Calculated properties

With BEEF-vdW, we obtain for Ti2NiAl9 [P-1] a volume of 15.6 Å3/atom.
Calculations on SnHfS4 [C2/m, #12] with rVV10 yield a volume of 23.4 Å3/atom.
With r²SCAN, we obtain for Ti4W [C2/m, #12] a mean distance between the titanium site and the 8 closest atoms of 2.825 angstrom.
Calculations on CsMgAuS2 [Cmme] with r²SCAN yield a lowest q = 0 optical phonon frequency ν_opt (minus sign if imaginary) of 29.31 cm^-1, a ⟨ε∞⟩ of 4.348 and a directionally averaged long-wavelength refractive index of 2.085.
With GGA-PBEsol, we obtain for ordered Cs1.5Rb0.5Se [P-4m2, #115] an orientationally averaged effective hole mass (harmonic average) of 1.842 m0, a GH of 5.60 GPa, a modulus of elasticity (Hill average) of 14.84 GPa, a C11 of 21.25 GPa and a C12 of 11.84 GPa.
With r2SCAN+D3(BJ)-ATM, we obtain for ordered In0.5Ga0.5As0.5P0.5 [P-4m2, #115] (+0.75% uniaxial strain along [001]) a volume of 24.0 Å3/atom.
With GGA-PBEsol, we obtain for SnCrMn2 [F-43m, #216] (remark: doubtful) a volume of 13.7 Å3/atom.
Calculations on FeV3Nb2 [R-3m, #166] with r²SCAN yield a volume of 14.5 Å3/atom.
With r2SCAN-L, we obtain for MgCu [P4/mmm] a volume of 15.2 Å3/atom.
With GGA-PBEsol, we obtain for W3Zr2TaC3 [P3m1, #156] a density of states within about 0.2 eV of the Fermi energy of 0.423 states/eV per atom.
Calculations on MgO [Fm-3m] (+2.25% uniaxial strain along [111], other dimensions held) with DD-RSH-CAM yield a theoretical Eg^dir of 8.151 eV. When unstrained MgO (magnesia, Fm-3m) is measured, the band gap is 7.8 eV.
Calculations on AlAsO4 [F-43m, #216] with PBEsol+U yield a volume of 20.1 Å3/atom. Experimentally, AlAsO4 (P3121) has a volume of 13.61 Å³/atom (173 K, diffraction).
Calculations on CaH4O2Br2 [C2/m, #12] with MACE-MPA-0+D3(BJ) (machine-learned potential) yield an enthalpy of formation of -1.63 eV/atom.
Calculations on NiK2Sr2O2S2 [I4/mmm, #139] (on the lattice of Sr2K2NiO2Se2) with GGA-PBEsol yield a total magnetic moment per atom of 0.13 μB/atom.
Calculations on Nb4RuMo3 [P4/mmm] with PET-MAD-S 1.6 (machine-learned potential) yield a C44 of 53.51 GPa, a νH of 0.313, a longitudinal wave speed cL in a polycrystal of 5.225 km/s, a polycrystalline shear wave velocity of 2.727 km/s and a Debye temperature from elastic constants of 356.1 K.
Calculations on Mg3BN3 [P4/mmm, #123] with r²SCAN yield an electron effective mass of 0.30 m0.